First-principles data

HSE06 gives rock-salt ScN a theoretical least direct gap of 1.99 eV. Experiment gives it a smallest direct gap of 2.1 eV (rock-salt).
B3LYP gives D024 TiPd3 [P6_3/mmc] a formation energy of -0.7 eV per atom. Experiment gives it a formation enthalpy of -260 kJ/mol, or -0.6737 eV/atom (powder, direct synthesis calorimetry).
PBE0 predicts that half-Heusler HfNiSn [F-43m] has a theoretical least direct gap of 2.13 eV.
r2SCAN predicts that neighborite (NaMgF3) has a formation energy of -3.5 eV per atom. Experimentally, it has a formation enthalpy of -1702 kJ/mol (powder, 298 K, precipitation calorimetry).
HSE06 predicts that Tm2CdS4 [Fd-3m] has a lattice constant a of 11.130 Å. As measured, Tm2CdS4 (Fd-3m) has a = 11.1 Å (spinel).
HSE06 predicts that M'-YTaO4 has a lattice constant a of 5.106 Å, a lattice constant b of 5.478 Å, a lattice constant c of 5.288 Å and a cell angle β of 96.44 degrees. Experimentally, it has a = 5.109, c = 5.296 Å (powder, synchrotron X-ray diffraction, on the paper's own axes).
vdW-DF-cx predicts that Nd10OSe14 [I41/acd] has a formation energy of -2.1 eV per atom.
CAM-B3LYP gives wurtzite-derived Zn2PN3 (at the r²SCAN equilibrium geometry) a theoretical least direct gap of 8.22 eV.
HSE06 predicts that Pb5(PO4)3Cl [P63/m] has a volume of 15 Å³ per atom. Experiment gives it a volume of 15.09 Å³/atom (diffraction).
rev-vdW-DF2 gives Pb3(B3O7)(NO3) [Pnma] a volume of 14 Å³ per atom. In the lab, Pb3(B3O7)(NO3) (Pnma) shows a volume of 13.46 Å³/atom (293 K, diffraction).
HSEsol gives ε-Cu3Sn [Cmcm] a lattice constant a of 5.325 Å, a lattice constant b of 48.159 Å and a lattice constant c of 4.312 Å. In the lab, it shows a = 5.52, b = 47.79, c = 4.333 Å (293 K, diffraction, on the paper's own axes).
PBE0 gives rock-salt LiBr [Fm-3m] an electronic permittivity of 3.23. Experiment gives it an electronic permittivity of 3.17.
vdW-DF3-opt2 gives Cu2CdSiS4 [Pmn21] a theoretical band gap of 1.0 eV. Experiment gives Cu2CdSiS4 (Pmn21) a band gap of 2.45 eV (orthorhombic).
SCAN predicts that Ba2ZrS4 [I4/mmm] has a volume of 28 Å³ per atom.
LDA predicts that PdGa [P2_13] has a formation energy of -0.7 eV per atom. In experiments on it, the formation enthalpy is -143.2 kJ/mol (powder, direct synthesis calorimetry).
revPBE predicts that orthorhombic ZnSiN2 has a volume of 11 Å³ per atom.
r2SCAN0 gives orthorhombic CsPbBr3 [Pnma] a theoretical band gap of 3.6 eV.
BEEF-vdW predicts that Cs2SnI6 [Fm-3m] has a theoretical least direct gap of 0.31 eV.
PBE+D3 gives zinc-blende GaP [F-43m] a static dielectric constant of 12. Measurements on GaP (F-43m) find a static permittivity of 11.1 (zincblende, 300 K).
HSE06 gives SrHI3O9 [P2_1/c] a formation energy of -0.8 eV per atom.
revTPSS gives CrB-type PrNi a lattice constant a of 3.823 Å, a lattice constant b of 10.589 Å and a lattice constant c of 4.243 Å. In experiments on it, a = 3.831, b = 10.543, c = 4.369 Å (diffraction, on the paper's own axes).
B3LYP gives TlAsSe2 [P2_1/c] (remark: it relaxed far from the starting structure) a theoretical band gap of 2.4 eV.
revPBE+D3 gives Mg3Al2Si3O12 [Ia-3d] (remark: the highest of several) a LO phonon at Γ of 1031 cm⁻¹.
SCAN predicts that wulfenite (PbMoO4) (remark: without LO-TO splitting) has a highest zone-center phonon of 885 cm⁻¹. In the lab, it shows a highest zone-centre phonon of 866 cm⁻¹ (powder, Raman).
LAK gives Sr4V2O4(Se2O5)(SeO3)4 [Fdd2] a formation energy of -2.0 eV per atom.
r2SCAN+D4 predicts that wurtzite ZnO [P6_3mc] (remark: without LO-TO splitting) has a highest zone-center phonon of 550 cm⁻¹. Experiment gives ZnO (P63mc) a highest zone-centre phonon of 552 cm⁻¹ (the silent B1 mode, at 10 K, by inelastic neutron scattering, on a single crystal).
LDA gives rock-salt SrO a static dielectric constant of 19. Measurements on it find a static permittivity of 13.
r2SCAN, corrected for spin-orbit coupling gives CsBi3Se5 [Pnma] a theoretical least direct gap of 0.83 eV.
revPBE gives Eu3S4 [I-43d] a lattice constant a of 8.662 Å. In experiments on Eu3S4 (I-43d), a = 8.533 Å (Th3P4 type).
LAK predicts that cubic GaV4Se8 has a lattice constant a of 10.369 Å. Measurements on GaV4Se8 (F-43m) find a = 10.141 Å (cubic lacunar spinel, powder, 300 K, x-ray diffraction).
HSE06 predicts that CaCl2-type CaBr2 [Pnnm] has a lattice constant a of 6.634 Å, a lattice constant b of 6.909 Å and a lattice constant c of 4.376 Å. In experiments on it, a = 6.584, b = 6.871, c = 4.342 Å (diffraction, on the paper's own axes).
r2SCAN predicts that Ba5(BO3)3F [Pnma] has a lattice constant a of 7.661 Å, a lattice constant b of 14.905 Å and a lattice constant c of 10.347 Å. Experiment gives Ba5(BO3)3F (Pnma) a = 7.608, b = 14.83, c = 10.287 Å (orthorhombic, Sr5(BO3)3F type, Pnma setting, X-ray diffraction, on the paper's own axes).